r2SCAN+rVV10 gives Hf3ZrS8 (P-3m1) a mean atomic volume of 22.5 Å^3/atom.
DFT-r2SCAN predicts that HfZrO4 (Pc) (-1% uniaxial strain along [100]) has a mean atomic volume of 11.6 Å^3/atom.
DFT-PBE predicts that In2GaAlAs4 (Pmm2) (+1.5% biaxial strain in the (100) plane) has a mean atomic volume of 27.1 Å^3/atom.
DFT-PBE gives Bi3AlO6 (R3) (-3% biaxial strain in the (0001) plane) a mean atomic volume of 14.4 Å^3/atom.
DFT-PBEsol predicts that Ge1 Si1 (I$\bar{4}$m2, #119) (-2.4% biaxial strain in the (001) plane) has a mean atomic volume of 20.7 Å^3/atom.
DFT-PBEsol gives Au1 Cu1 Ge2 Zn2 (R3m, #160) a mean atomic volume of 17.0 Å^3/atom.
DFT-PBEsol predicts that Fe1 Mn1 Pt2 (Pmmm, #47) has a mean atomic volume of 13.6 Å^3/atom.
DFT-PBE gives delta′-NbN a mean atomic volume of 10.8 Å^3/atom. As measured, NbN (P63/mmc) has a volume of 10.55 Å³/atom (diffraction).
DFT-PBE gives S2 Te1 Zn3 (I$\bar{4}$m2, #119) (-3% biaxial strain in the (001) plane) a mean atomic volume of 22.4 Å^3/atom.
DFT-PBE predicts that Fe2 Hf3 Si6 V1 (Immm, #71) has a mean atomic volume of 14.5 Å^3/atom.
PW91 gives C4 Ta1 Zr5 (P3m1, #156) (at 3 GPa) a mean atomic volume of 15.1 Å^3/atom.
PBE+D3 predicts that T′-La2CuO4 (I4/mmm) (+0.5% uniaxial strain along [100]) has a mean atomic volume of 14.5 Å^3/atom. When unstrained La2CuO4 (Cmce) is measured, the volume is 13.58 Å³/atom (diffraction).